First-principles data

Formula  Space group  System  Method  Remark  Result  experimental value
PbSnTe2  -  (110) film, about 10 Å thick ({100} on the underlying cubic axes)  PBEsol  -  electron affinity 3.85 eV  -
Sc2PBr3  P4/mmm, No. 123  neutral vacancy on the Sc sublattice, 24-atom cell, μ_i = μ_i(pure element)  PBE  -  formation energy 3.45 eV  -
Pd2CaSi2  I4/mmm, No. 139  (100) facet, film 8.3 angstroms in thickness  LDA  -  surface energy 1.54 J/m2  -
FeB-type TiSi  Pnma, No. 62  substitutional Bi on the Si site, with 25% bismuth  LDA  -  lattice constant a 6.788 Å; lattice constant b 3.699 Å; lattice constant c 5.092 Å; mean distance from the doped site to its 9 nearest neighbours 2.798 Å; change in volume per atom 12.47 %  -
CsRb2Sn3I9  P-3m1  -  PET-OMAD-S (machine-learned potential)  -  formation energy -1.03 eV/atom  -
In3PAsSb  Imm2, No. 44  (100) facet, film 8.7 angstroms in thickness  HSE06  -  computed band gap 1.27 eV  -
PbPt  P63/mmc, No. 194  (11-20) facet, film 6.5 angstroms in thickness  SevenNet-l3i5 (machine-learned potential)  -  surface energy 0.64 J/m2  -
SnBiSbTe4  R3m  sheet, 2 layers  LDA  -  computed smallest direct gap 0.438 eV  -
TiZrHfGeO8  P2, No. 3  -  PBE  -  volume 12.9 Å³/atom  -
rhombohedral NbNaO3  R3c, No. 161  (11-20) facet, film 10.8 angstroms in thickness  LDA  -  mean distance to the nearest neighbour 1.954 Å; distance between the film's outermost nuclei 10.08 Å; shortest distance between two atoms 1.781 Å  -
ZnHgSSe  P3m1, No. 156  -  PBEsol  -  lattice constant a 4.023 Å; lattice constant c 6.788 Å  -
MoWS2Se2  Pm, No. 6  -  HSE06@PBE  -  computed band gap 1.39 eV  MoWS2Se2 (alloy, P63/mmc): optical gap 1.74 eV (nanostructure, UV-Vis absorbance)
KCl  -  (110)-oriented film, roughly 9 angstroms thick  HSE06@PBE  -  computed band gap 5.69 eV  -
GaIn2Se3  P1, No. 1  -  PBE+D3  -  computed widest gap near the Fermi level 0.601 eV; computed gap between filled and empty levels 0.601 eV  -
face-centered cubic Co  -  -  PBE  -  net magnetic moment 1.64 μB/atom  saturation moment per atom 1.8 μB (fcc)
Ti3HfSi4  Pm, No. 6  neutral Si self-interstitial, 32-atom cell, μ_i = μ_i(pure element)  PET-OMAD-S (machine-learned potential)  -  formation energy 3.39 eV  -
beta-Li3PO4  Pmn21  F substituting for O (site 2 of 3), 1 in 16  HSE06@PBE  -  computed gap between filled and empty levels 2.776 eV; net spin moment of the cell 1 μB; largest spin moment on one atom 0.272 μB  -
Al3GaO6  R-3, No. 148  substitutional Cd on the Ga site, on 1 of 4 sublattice sites  PBE  -  substitution energy 4.42 eV  -
ReMo3Te8  Pmm2, No. 25  -  r2SCAN  doubtful: it includes the strain energy of another functional's geometry  formation energy -0.18 eV/atom  -
Te  P3121  (0001) surface, 8.0 Å film  PBEsol  -  work function 4.95 eV  Te (A8, P3121): work function 4.76 eV (photoelectric)
In5PAs2Sb2  R3m, No. 160  (11-20) facet, film 6.7 angstroms in thickness  PET-MAD-S 1.6 (machine-learned potential)  -  surface energy 0.55 J/m2  -
GaIn4P2As3  Cm, No. 8  neutral vacancy on the In sublattice (site 2 of 4), 30 atoms per supercell  PBEsol  -  mean outward shift of the defect site's first shell of neighbours -0.412 Å; largest shift of a host atom 0.481 Å  -
HfSiO4  I41/amd  In substituting for Hf, 1 in 6  r2SCAN+rVV10  doubtful: the moment doesn't fit the electron count, so bands are partly filled on this k-mesh  net spin moment of the cell 0.698 μB; largest spin moment on one atom 0.047 μB  -
diaspore-type HGaO2  -  -  PBEsol  -  volume 8.1 Å³/atom  volume 8.19 Å³/atom (diffraction)
CuAl  R-3m, No. 166  substitutional Zn on the Al site, on 1 of 16 sublattice sites  LDA  -  density of states within about 0.4 eV of the Fermi level 0.317 states/eV per atom  -
Zn4AuY  P6/mmm, No. 191  (11-20) facet, film 8.8 angstroms in thickness  r2SCAN+rVV10  doubtful: it includes the strain energy of another functional's geometry  surface energy 1.35 J/m2  -
YSc4AlN6  Pm  -  PBEsol  -  energy of mixing from YSc5N6 and YAl5N6 in the P2/m structure 52.03 meV/atom  -
GeSi2C2Sn  I-4m2  Bi substituting for Ge, 1 in 5  rSCAN  doubtful: it includes the strain energy of another functional's geometry  substitution energy 2.59 eV  -
Sr2OS  R-3m, No. 166  -  LDA  -  computed smallest direct gap 2.526 eV  -
La8O8TeSSe2  C2/m, No. 12  -  SevenNet-0 (machine-learned potential)  -  transverse speed of sound in a polycrystal 2.499 km/s; elastic Debye temperature 300.1 K  -
In3NAs2  P3m1, No. 156  (11-20) facet, film 6.0 angstroms in thickness  LDA  -  mean distance to the nearest neighbour 2.353 Å; distance between the film's outermost nuclei 4.850 Å; shortest distance between two atoms 2.061 Å  -
CsRbAgBiBr6  P4mm  -  LDA  doubtful  density of states within about 0.4 eV of the Fermi level 0.106 states/eV per atom  -